Simulation summary

Task: estimate the r²SCAN0 result for BaCoF4 in Cmc21.
Answer: cell volume per atom 14.8 Å^3/atom
In experiments on BaCoF4 (Cmc21), the volume is 15.11 Å³/atom (296 K, diffraction).